NiKPS4 in #136, +3% biaxial strain in (001), no Poisson relaxation; HSEsol; calculated electronic band gap: 2.85 eV
Ti3CN2 in #139, in the unit cell of Hf3CN2; PBEsol; average DOS within approximately ±0.2 eV of the Fermi level: 0.443 states/eV per atom; directionally averaged bare plasma frequency: 5.151 eV; ab-plane unscreened plasma frequency: 5.805 eV; c-axis Drude plasma frequency: 3.491 eV; ⟨ρλ⟩ (orientational average): 9.896 10⁻¹⁶ Ω m²; basal-plane resistivity scaling figure of merit (ρ0λ): 8.047 10⁻¹⁶ Ω m²
Ni2MnScP2 in #31; PBEsol; formation energy per atom: -0.91 eV/atom
VS in #62; MS2; calculated electronic band gap: 0.00 eV
ordered Ge0.5Sn0.5SSe, freestanding sheet, both in-plane lattice constants changed by +1.2%; PBE+D3(BJ); harmonic mean of the directional hole effective masses: 0.379 m_0; strain-induced change in total energy: 3.076 meV/atom; average in-plane stress σ2D (+ tensile, − compressive): 1.070 N/m
rock-salt CaS in #225; HSE06; calculated electronic band gap: 3.61 eV [observed: band gap = 4.43 eV (NaCl type, single crystal, 2 K, indirect, X conduction band to Gamma valence band)]
SiC in #156, uniaxially strained by +3% along [0001]; PET-OMat-S (machine-learned potential); strain-induced change in total energy: 14.45 meV/atom; tension-positive uniaxial stress: 14.44 GPa
Ni5PtSi3 in #38, (001) plane strained biaxially by +2.4%; PBE; average DOS within approximately ±0.2 eV of the Fermi level: 0.261 states/eV per atom
Pd3P2S8 in #164, uniaxially strained by +3% along [1-100]; PBE+D3(BJ); mean atomic volume: 22.6 A^3/atom [observed: unstrained Pd3P2S8 (P-3m1): volume = 22.54 Å³/atom (diffraction)]
PbTi2HfS6 in P4/mmm; SevenNet-0 (machine-learned potential) (remark: doubtful: it relaxed to a cell whose proportions differ from the given one's by over 8%); G_Hill: 16.26 GPa; Hill-averaged Young's modulus: 45.72 GPa; c11: 143.9 GPa; c12: 52.14 GPa; c13: 57.49 GPa; c33: 111.4 GPa
AgCoO4 in #38, in the unit cell of CoCuO4; TPSS; average DOS within approximately ±0.2 eV of the Fermi level: 0.614 states/eV per atom
W4Ta in #166; SCAN; average DOS within approximately ±0.2 eV of the Fermi level: 0.369 states/eV per atom
Li2SbVO6 in #148; HSE06; calculated electronic band gap: 2.91 eV
halite (NaCl); PBE+D3(BJ); calculated electronic band gap: 5.27 eV [observed: band gap = 9.0 eV]
cubic perovskite TaKO3; PBEsol; formation energy per atom: -2.76 eV/atom [observed: formation enthalpy = -1408 kJ/mol, or -2.919 eV/atom (perovskite, powder, calorimetry)]
OsPtLi2O6 in #148, (0001) plane strained biaxially by -1%; MACE-MPA-0 (machine-learned potential); mean atomic volume: 10.2 A^3/atom
PtPdGeSi in #6, (001) plane strained biaxially by -1%; PET-OMAD-S (machine-learned potential); mean atomic volume: 15.2 A^3/atom
SnTiPb2O6 in #123; PBE (remark: doubtful); harmonic mean of the directional hole effective masses: 1.449 m_0
Cu7InO4 in #12, uniaxially strained by -0.5% along [001]; LDA; conduction-band effective mass: 0.22 m_0
Sb2STe2 in R3m, +2.25% biaxial strain in the (0001) plane, other dimensions held; PBE+D3; calculated electronic band gap: 0.43 eV
ordered Cd0.5Hg0.5S in #156, (10-10) plane strained biaxially by +1.6%; Stillinger-Weber (force field); mean atomic volume: 25.5 A^3/atom
GaRuFe2 in #225; PBEsol; density: 9.481 g/cm^3; average nearest-neighbor distance: 2.523 angstrom; lattice parameter a: 5.828 angstrom; average distance from the Ru site to its 8 nearest neighbors: 2.523 angstrom
AlInN2 in R3m; PBEsol; mean atomic volume: 12.9 A^3/atom
rhombohedral perovskite LaGaO3, (0001) plane strained biaxially by +2.4%; r2SCAN (remark: without LO-TO splitting); maximum zone-center phonon frequency (no LO-TO splitting): 670 cm⁻¹
Ge4ScBi3Te10 in #6, (001) plane strained biaxially by +1.5%; PET-OMAD-S (machine-learned potential); strain-induced change in total energy: 3.880 meV/atom; average of the two in-plane principal stresses (tension taken as positive): 1.312 GPa
ordered ZrS0.2Se1.8 in #156; LDA (remark: doubtful: it includes the strain energy of another functional's geometry); formation energy per atom: -1.42 eV/atom
Ca2Hg3Sn in R-3m; r2SCAN (remark: doubtful: the k-mesh, or the interpolation on it, may be too coarse); average DOS within approximately ±0.2 eV of the Fermi level: 0.432 states/eV per atom
Hf2Ti2N3 in R3m; r2SCAN; magnetization M: 0.11 μ_B/atom
15R-ZnS, uniaxially strained by -1.2% along [11-20]; PBEsol; calculated Eg^dir: 2.081 eV [observed: unstrained ZnS (sphalerite, F-43m): band gap = 3.6 eV]
ScBN2 in Cm, +2.4% biaxial strain in the (100) plane; PBEsol; mean atomic volume: 9.8 A^3/atom
AlIn5P6 in #115, under 6 GPa; HSE06@PBE; calculated Eg^dir: 2.054 eV
rock-salt GeSe in Fm-3m, +1.5% biaxial strain in the (001) plane; PBEsol; strain-induced change in total energy: 5.385 meV/atom; average of the two in-plane principal stresses (tension taken as positive): 2.616 GPa